First-principles data

- berndtite (tin disulfide) (P-3m1): PET-MAD-S 1.6+D3(BJ) (machine-learned potential) cell volume per atom 22.9 Å³/atom
- face-centered cubic nickel: EAM (force field) cell volume per atom 10.9 Å³/atom; vs experiment: volume 10.94 Å³/atom (diffraction)
- Ga3PAsSb (P3m1): GGA-PBEsol cell volume per atom 23.7 Å³/atom
- ScInGa2O6 (R3), +1.6% biaxial strain in the (0001) plane: GGA-PBEsol E_strained − E_unstrained 6.270 meV atom⁻¹, mean in-plane stress σ∥ (positive = tensile) 5.985 GPa
- CoRhFe2 (Cmmm), (100)-plane biaxial strain: +1.5%, cell clamped out of plane: GGA-PBE net magnetic moment μ 2.16 μB per atom
- C15 ScAl2 (Fd-3m): GGA-PBEsol formation energy from the elements -0.49 eV/atom; vs experiment: formation enthalpy -141.6 kJ/mol (reaction calorimetry)
- cubic perovskite LAO, under biaxial strain of +1% in the (001) plane: PET-OMat-S (machine-learned potential) E_strained − E_unstrained 2.316 meV atom⁻¹, mean in-plane stress σ∥ (positive = tensile) 3.328 GPa
- CaCu5-type Co5La, (0001)-plane biaxial strain: +1.5%, cell clamped out of plane: GGA-PBE ⟨dNN⟩ 2.549 Å, distance from cobalt to the closest atom in its first coordination shell 2.468 Å, largest Co–ligand distance in the first coordination shell 2.556 Å